Simulation summary

Formula; Symmetry; Case; expt.; Functional; Remark; Volume per atom [Å^3/atom]
LaP2; Fm-3m; -; LaP2 (Cc): volume = 22.77 Å³/atom (diffraction); r2SCAN meta-GGA; -; 26.6
CdPb3SSe3; P4mm; -1% biaxial strain parallel to (001); -; DFT (PBEsol); -; 25.8
PbSrGe2O6; Fm-3m; -; -; WC; -; 11.2
Ga4Ni5Mn; P4/mmm; -; -; HSE06 hybrid DFT; doubtful; 12.3
Hg2Cd2SeTe3; Fmm2; -; -; Stillinger-Weber (force field); -; 32.3
FeC4O4; Ibam; -2% uniaxial strain along [100]; -; rev-vdW-DF2; -; 13.8
Sn2CoFe4; R-3m; 3 GPa; -; r2SCAN meta-GGA; -; 13.8
Na2HF; P4/mmm; -; -; DFT (PBEsol); -; 12.9
Au3Sr4Sb; I4/mmm; -; -; HSE12s; -; 29.8
AgHg2La8; C2/m; -; -; r2SCAN meta-GGA; -; 32.7
GaCu2Ni3; Cmmm; uniaxial [001] strain of +3%; -; r2SCAN meta-GGA; -; 11.2
NiWSe4; P2/c; +0.75% uniaxial strain along [100]; -; DFT (PBEsol); -; 18.5
C10O10Re2; C2/c; -; -; r²SCAN+rVV10; -; 15.4
Cs2AgSbCl6 double perovskite; Fm-3m; -; volume = 30.32 Å³/atom (213 K, diffraction); vdW-DF-cx; -; 30.4
C2H6Hg; P2_1/c; -; -; r²SCAN+D3(BJ); -; 10.6
Rb3NaAg2Bi2; Pm; -; -; DFT-LDA; -; 33.4
RhBaSi; P2_13; -; -; DFT (PBEsol); -; 23.6
Zn4PbSSe4; I-4m2; -; -; PET-OMat-S (machine-learned potential); -; 25.6
Mo7W5; P2/m; +2% biaxial strain parallel to (001); -; EAM (force field); -; 16.2
thiourea (CH4N2S); Pnma; -; volume = 11.27 Å³/atom (diffraction); PET-OMat-S+D3(BJ) (machine-learned potential); -; 10.3
Al4Ni; I4/m; +2.4% biaxial strain parallel to (001); -; DFT (PBEsol); -; 14.6
TiFe2Al; P4/mmm; -2.25% biaxial strain in the (100) plane; -; r2SCAN meta-GGA; -; 11.9
Ga; Im-3m; -; Ga (Cmcm): volume = 18.63 Å³/atom (220 K, diffraction); DFT (PBEsol); -; 18.0
Zn2Mn; Pmn2_1; -; -; DFT (PBEsol); -; 13.2